Experimentally, C2H6O2S (Cmcm) has a formation enthalpy of -449.8 kJ/mol (quoted from NIST WebBook). r2SCAN+rVV10 predicts that C₂H₆O₂S in Cmcm, no. 63 has a formation energy from the elements of -0.5 eV/atom.
r²SCAN predicts that ordered Hf₀.₅Zr₀.₅W₂ in F4̄3m, no. 216 has a formation energy from the elements of -0.1 eV/atom.
r²SCAN predicts that Li₄GaSbO₆ in C2, no. 5 has a formation energy from the elements of -2.1 eV/atom.
r²SCAN gives ScPd₅Zn₂ in I4/mmm, no. 139 a formation energy from the elements of -0.7 eV/atom.
r²SCAN predicts that Mg4Rh5Zn in P4/mmm has a formation energy from the elements of -0.5 eV/atom.
r²SCAN predicts that Ba₂AuGa₂ in C2/c, no. 15 has a formation energy from the elements of -0.6 eV/atom.
r2SCAN+rVV10 predicts that BaNp₂S₄ in Cmcm, no. 63 has a formation energy from the elements of -2.2 eV/atom.
r²SCAN gives La₃CuAg₂In₃ in P6̄2m, no. 189 a formation energy from the elements of -0.5 eV/atom.
r²SCAN predicts that Tl4TeO5 in P-1 has a formation energy from the elements of -0.9 eV/atom.
r2SCAN+U gives SrMoF₆ in P1̄, no. 2 a formation energy from the elements of -3.3 eV/atom.
r2SCAN+U gives VP₄O₁₂ in Pbcn, no. 60 a formation energy from the elements of -2.4 eV/atom.
r²SCAN gives Ta6V3Fe3C2 in Imm2 a formation energy from the elements of -0.3 eV/atom.
r²SCAN predicts that K₃EuGe₃O₈(OH)₂ in Pnma, no. 62 has a formation energy from the elements of -2.0 eV/atom.
r2SCAN+U gives NbMo2O6 in P42nm a formation energy from the elements of -2.4 eV/atom.
r²SCAN predicts that Sr4ZnTi3O12 in Im-3m has a formation energy from the elements of -3.0 eV/atom.
r2SCAN+rVV10 predicts that C16H10Br2F4N2 in P-1 has a formation energy from the elements of -0.2 eV/atom.
r²SCAN predicts that HoMnSi in Pnma, no. 62 has a formation energy from the elements of -0.7 eV/atom.
r²SCAN predicts that TlAsS₂O₈ in R3̄, no. 148 has a formation energy from the elements of -1.3 eV/atom.
r2SCAN+U predicts that TlCoInF₆ in C2/m, no. 12 has a formation energy from the elements of -2.5 eV/atom.
r2SCAN+U predicts that MgCo5(P2O7)4 in P1 has a formation energy from the elements of -2.1 eV/atom.
r²SCAN predicts that SrCu₂GeS₄ in C2, no. 5 has a formation energy from the elements of -0.9 eV/atom.
r²SCAN gives CsRbCuF₆ in C2, no. 5 a formation energy from the elements of -2.1 eV/atom.
r²SCAN predicts that Sc3Ru in Cmcm has a formation energy from the elements of -0.4 eV/atom.
r²SCAN gives Fe₆AlSi in P4/mmm, no. 123 a formation energy from the elements of -0.2 eV/atom.
r²SCAN gives ScAsO₃ in R3m, no. 160 a formation energy from the elements of -2.5 eV/atom.
r2SCAN+rVV10 gives SrSnSe₂ in Pmc2₁, no. 26 a formation energy from the elements of -1.4 eV/atom.
r²SCAN predicts that SrRh₆Sn₃Sb in P6̄m2, no. 187 has a formation energy from the elements of -0.6 eV/atom.
As measured, MgWO4 (P2/c) has a formation enthalpy of -345.2 kcal/mol (298 K). r2SCAN+rVV10 predicts that magnesium tungstate in C2/c, no. 15 has a formation energy from the elements of -2.6 eV/atom.
r2SCAN+U gives RbLi₂PuCl₆ in R3̄, no. 148 a formation energy from the elements of -2.2 eV/atom.
r²SCAN predicts that Y2Sc3In4 in Pnma has a formation energy from the elements of -0.6 eV/atom.
r²SCAN gives ordered Sc₃Ga₀.₂₅Al₀.₇₅ in P4/mmm, no. 123 a formation energy from the elements of -0.3 eV/atom.
r²SCAN gives ordered LaGa₀.₅Al₀.₅ in Amm2, no. 38 a formation energy from the elements of -0.6 eV/atom.